KGaTe2 (I-42d); r2SCAN+SOC; average volume per atom: 36.5 A^3/atom
stannite Cu$_{2}$ZnGeSe$_{4}$; SOGGA; average volume per atom: 21.2 A^3/atom [experiment: volume = 21.73 Å³/atom (diffraction)]
delafossite AgInO$_{2}$ (R$\bar{3}$m, no. 166); WC; average volume per atom: 14.9 A^3/atom [experiment: volume = 14.63 Å³/atom (diffraction)]
orthorhombic InAl$_{3}$PSb$_{3}$ (Pmm2, no. 25); r2SCAN; average volume per atom: 28.2 A^3/atom
monoclinic Ag$_{2}$HgGeSSe$_{3}$ (Cm, no. 8); PET-OMAD-S (machine-learned potential); average volume per atom: 24.9 A^3/atom
rhombohedral MgHg$_{4}$S$_{4}$Se (R3m, no. 160); r2SCAN; average volume per atom: 26.1 A^3/atom
cubic TiRhIrIn (F$\bar{4}$3m, no. 216); PET-OMAD-S (machine-learned potential); average volume per atom: 15.4 A^3/atom
tetragonal BaPt$_{2}$BAs (I4mm, no. 107); PET-OMat-S (machine-learned potential); average volume per atom: 20.5 A^3/atom
tetragonal CuHg$_{2}$InSe$_{4}$ (I$\bar{4}$, no. 82), -0.5% isotropic strain within the (001) plane; r2SCAN; average volume per atom: 26.9 A^3/atom
MnWV4 (F-43m); r2SCAN; average volume per atom: 13.9 A^3/atom
rhombohedral Be$_{2}$Zn$_{3}$STe$_{4}$ (R3m, no. 160); PBEsol; average volume per atom: 24.0 A^3/atom
Pt (Fm-3m); r2SCAN; average volume per atom: 15.3 A^3/atom [experiment: volume = 15.08 Å³/atom (diffraction)]